Computed values

Ag1 Ca1 F1 Te1 (space group P4/nmm); HSE06; theoretical VBM–CBM gap 2.3 eV
rubidium antimonide RbSb (space group P2_1/c); HSE06; theoretical VBM–CBM gap 1.2 eV; vs expt.: RbSb (phase not stated): band gap 0.88 eV
As2 S1 Se1 Te1 (space group P1); HSE06; theoretical VBM–CBM gap 1.1 eV
BaAuTeF (space group P42/ncm); r2SCAN+rVV10; theoretical VBM–CBM gap 1.9 eV
Li5Ga2Al3O10 (space group C2/m); HSE06; theoretical VBM–CBM gap 7.1 eV
BiPoCl (space group P3m1); HSE06; theoretical VBM–CBM gap 1.3 eV
sodium selenide (space group P4/nmm); HSE06; theoretical VBM–CBM gap 2.6 eV
F5 Rb1 Sb1 Tl1 (space group Cm); r2SCAN+rVV10; theoretical VBM–CBM gap 4.2 eV
Cs2BaF4 (space group Pbca); HSE06; theoretical VBM–CBM gap 7.2 eV
sodium platinum selenide Na2PtSe2 (space group C2/m); HSE06; theoretical VBM–CBM gap 1.6 eV
STO (space group R-3c); an optimally tuned hybrid with spin-orbit coupling; theoretical VBM–CBM gap 3.7 eV; vs expt.: SrTiO3 (Pm-3m): band gap 3.24 eV (powder, diffuse reflectance)
CdV2O6 (space group Pm); HSE06; theoretical VBM–CBM gap 3.8 eV